Calculated properties

| crystal | symmetry | case | method | atomic volume [A^3/atom] | experimental value |
|---|---|---|---|---|---|
| Mg$_{2}$Pb | Fm$\bar{3}$m | +2% [110] uniaxial strain | DFT-PBE | 28 | unstrained Mg2Pb (Fm-3m): volume = 26.62 Å³/atom (diffraction) |
| Ni$_{4}$Cd$_{3}$Si$_{3}$ | Pm | under biaxial strain of +1.6% in the (100) plane | SevenNet-l3i5 (machine-learned potential) | 15 | - |